Simulation summary

At the r2SCAN level, ZnSe (Fm-3m) shows a crystallographic density D<sub>x</sub> of 6.379 g cm⁻³, an average distance from each atom to its closest neighbor of 2.658 Å, an a-axis length of 5.317 Å and a smallest separation between any zinc atom and another atom of 2.658 Å. Experiment gives ZnSe (cubic, F-43m) a density of 5.266 g/cm³ (300 K).
According to PET-OMat-S (machine-learned potential), InScN2 (P-4m2) has a lowest Γ-point phonon frequency excluding acoustic modes (imaginary reported as negative) of 156.4 cm⁻¹.
At the PBEsol level, Hf2CO (R3m) shows a formation energy from the elements of -1.4 eV atom⁻¹.
According to HSEsol, cubic Mg<sub>2</sub>Si (Fm-3m) (uniaxial strain ∥ [111]: +1%) has a calculated VBM–CBM gap of 0.5 eV. As measured, unstrained Mg2Si (antifluorite, Fm-3m) has a band gap of 0.77 eV (0 K).
According to PBE, HfZrTi2N4 (I-4m2) has a volume per atom of 11 A^3/atom.
According to LDA, tetragonal BaWO<sub>4</sub> (I4<sub>1</sub>/a) (constrained to the PbWO<sub>4</sub> lattice) has a calculated direct band gap of 4.710 eV.
At the PBEsol level, fcc Pd shows a volume per atom of 15 A^3/atom. When Pd (Fm-3m) is measured, the volume is 14.75 Å³/atom (diffraction).
At the PET-OMat-S (machine-learned potential) level, tetragonal NbMo<sub>3</sub> (P4/mmm) shows a formation energy from the elements of -0.1 eV atom⁻¹.
At the PET-OMAD-S (machine-learned potential) level, cubic ScPd<sub>2</sub>Ga (Fm-3m) shows a K<sub>0</sub> of 134 GPa.
According to PBEsol, rhombohedral RbYS<sub>2</sub> (R-3m) (under biaxial strain of +0.8% in the (0001) plane) has a volume per atom of 27 A^3/atom. As measured, unstrained RbYS2 (R-3m) has a volume of 26.95 Å³/atom (302 K, diffraction).
At the PBEsol level, shandite-type Ni<sub>3</sub>Sn<sub>2</sub>S<sub>2</sub> (R-3m) shows a ρ<sub>ab</sub> (phonon-limited, 300 K) of 34.60 μΩ cm, a 300 K lattice-scattering resistivity along c of 80.19 μΩ cm, an electron-phonon interaction constant lambda of 0.399 and an electron mean free path at 300 K of 5.840 nm. Measurements on Ni3Sn2S2 (R-3m) find a resistivity of 40 μΩ cm (polycrystal, 98% dense, 300 K, Linseis LSR3-800).
At the PET-MAD-S 1.6 (machine-learned potential) level, tetragonal CsNaS (P4/nmm) (external pressure of 0.5 GPa) shows a volume per atom of 29 A^3/atom. When CsNaS (P4/nmm) at ambient pressure is measured, the volume is 30.43 Å³/atom (diffraction).